formula; symmetry; system; observed; theory; remark; calculated band gap [eV]
PNO; I212121; -; -; PBEsol; -; 5.1
PbFBr; P2₁/m; -; -; SOGGA; -; 2.8
Rb₂TlNO₄; Imm2; -; -; PBEsol0; -; 5.0
Hf2TaC2; R-3m; on the lattice of Hf2ZrC2; -; HSE06; -; 0.0
AuIn; P4/nmm; -; AuIn (phase not stated): band gap = 0 eV (a metal, no gap); LDA; -; 0.0
ordered Zn₀.₅Mg₀.₅Se₀.₂₅Te₀.₇₅; R3m; -; -; evGW@r2SCAN; -; 3.1
SrScAgSe3; Cmcm; -; -; HSE06; -; 1.8
MgAl₂Se₄; I-4; -; -; DD-r2SCANH; -; 4.5
yttrium tribromide; C2/m; -; -; r2SCAN+rVV10; -; 4.1
BaTeWO₆; P3; -; -; HSE06; -; 4.2
orthorhombic perovskite yttrium indate; -; at a pressure of 4.5 GPa; YInO3 (P63cm) at ambient pressure: band gap = 3.8 eV (powder, diffuse reflectance edge); HSE06; -; 4.5
clausthalite (lead monoselenide); -; -; band gap = 0.28 eV (cubic, 298 K); HSE06; -; 0.8
PbB₂HfSe₆; R-3; -; -; SCAN+rVV10; -; 1.3
Ga₄BAs₅; R3m; +1% uniaxial deformation along [11-20]; -; HSE06; -; 0.6
TaTiSi; I4/mmm; in the ZrTiSi lattice; -; HSE06; -; 0.0
In₃AsO₄; P6₃; -; -; DD-PBE0+SOC; -; 1.4
V₃CuN; Pm-3m; -; -; HSE06; -; 0.0
TiMnNiAl; F-43m; -; -; HSE06; doubtful; 0.5
Cs₂P₂SO₅; Imm2; biaxially strained by +2% in the (001) plane, cell otherwise fixed; -; HSE06; -; 5.5
CaPdO3; Cmcm; -; -; HSE06; -; 2.4
Mg₂AgZn₂Hg; C2/m; biaxially strained by +2.25% in the (001) plane; -; HSE06; -; 0.0
Be₂CuAlTe₄; I-42m; -; -; DD-r2SCANH; -; 2.6
Li₂IrSb; F-43m; -; -; HSEsol; -; 0.0
Sr₄Ca₂P₃At₃; C2/m; -; -; r2SCAN+D3(BJ); -; 2.1